| crystal | space group | system | theory | remark | max. atomic spin moment m_s [μB] | measured |
|---|---|---|---|---|---|---|
| In15RuSb16 | #217 | - | r2SCAN | - | 0.628 | - |
| Mn3WO6 | #146 | - | TASK | - | 4.557 | ordered moment 4.4 μB (Ni3TeO6-type, for Mn, 5 K, neutron powder diffraction) |
| SrAgCrTe3 | #11 | - | optB88-vdW | - | 3.421 | - |
| beta-Co2As2O7 | C2/m | (110) surface, 14.9 Å film | HISS | - | 2.754 | - |
| NaYCoWO6 | P21 | - | PBEsol | - | 2.489 | - |
| Fe4Pd4Ni | I4/mmm | (001) surface, 3.6 Å film | r2SCAN | - | 3.300 | - |
| FrMnBr3 | P63/mmc | (10-10) surface, 13.2 Å film | PBEsol | not the ground state | 4.450 | - |
| monoclinic La2MnNiO6 | - | (010) surface plane, 8.1 Å slab | PBEsol | - | 2.606 | - |
| ScGa2CrO6 | #146 | - | LDA+U | - | 2.829 | - |
| BaCu3O4 | #65 | - | r2SCAN | - | 0.567 | - |
| TlCoBiCl6 | #149 | (11-20) surface plane, 13.4 Å slab | PBEsol | - | 2.462 | - |
| AgBC4N4 (silver tetracyanoborate) | #215 | Lu substitutional on Ag (Lu_Ag), sublattice concentration 1/4 | HSE06 | doubtful: differences from other cells or methods may come from unequal k-meshes, smearings or other settings | 0.255 | - |
| UV2O6 | #162 | (11-20) surface plane, 4.9 Å slab | r2SCAN | - | 1.539 | - |
| NiAu | #129 | - | optPBE-vdW | doubtful: the k-mesh, or the interpolation on it, may be too coarse | 0.432 | - |
| Sr4HgPb2 | R-3m | Sc substituting for Sr (7-fold site), 1 in 16 | PBE0 | - | 0.175 | - |
| Ag4Cd8Tl4S15Cl | #8 | - | LDA | doubtful | 0.020 | - |